DFT results

formula	symmetry	case	lab value	theory	remark	result
TaPd₂	Cmcm, no. 63	-	TaPd2 (Immm): volume 15.36 Å³/atom (diffraction)	DFT-PBEsol	-	V/N 15.5 A^3/atom
Ba₄SbBr₅	Immm, no. 71	-	-	DFT (r2SCAN)	-	average ε_∞ 3.865; n_∞ (orientational average) 1.966
B2 iron monosilicide	-	-	-	hybrid DFT (HSE06)	doubtful	average DOS within approximately ±0.2 eV of the Fermi level 0.040 states/eV per atom
2H-silicon carbide	-	+4.5% shear, axes [11̄00] and [112̄0]	-	DFT-PBEsol	-	energy relative to the unstrained structure 12.82 meV/atom; shearing stress (τ) 8.819 GPa
In₃Al₄P₇	R3m, no. 160	uniaxially strained by +2.4% along [11̄00]	-	DFT-PBEsol	-	lowest Γ-point phonon frequency excluding acoustic modes (imaginary reported as negative) 36.34 1/cm; average ε_∞ 9.381; n_∞ (orientational average) 3.063
211 MAX phase vanadium aluminum carbide	-	-1.5% biaxial strain in (101̄0), no Poisson relaxation	-	hybrid DFT (HSE06)	-	average DOS within approximately ±0.2 eV of the Fermi level 0.407 states/eV per atom; energy relative to the unstrained structure 8.281 meV/atom; ⟨σ_∥⟩ (tension positive) -7.868 GPa
GePTe₃	R3̄, no. 148	+3% (0001) biaxial strain	-	PET-OMAD-S+D3(BJ) (machine-learned potential)	-	energy relative to the unstrained structure 9.910 meV/atom; ⟨σ_∥⟩ (tension positive) 2.264 GPa
Zr₂CO	P4mm, no. 99	-	-	hybrid DFT (HSE06)	-	calculated energy gap 0.00 eV
dimolybdenum nitride	Pmmn, no. 59	-	Mo2N (I41/amd): volume 11.76 Å³/atom (diffraction)	DFT (r2SCAN)	-	V/N 12.0 A^3/atom
Mg₃TiIr₄	P4/mmm, no. 123	-	-	SevenNet-0 (machine-learned potential)	-	bulk modulus K 167 GPa
Pt2Ge	I4/mmm	-	-	DFT-PBEsol	-	V/N 16.4 A^3/atom
NiPt₃	Pm3̄m, no. 221	at the lattice parameters of TaPt₃	-	MACE-MPA-0 (machine-learned potential)	-	lowest Γ-point phonon frequency excluding acoustic modes (imaginary reported as negative) 86.95 1/cm